Computed values

compound	space group	system	functional	calculated direct band gap [eV]	experiment
hafnium(IV) oxide	P42/nmc	(101) surface, t_film = 8.8 Å	DFT-HSE06	6.115	bulk HfO2 (monoclinic, P21/c): smallest direct gap = 5.61 eV (powder, 300 K, diffuse reflectance)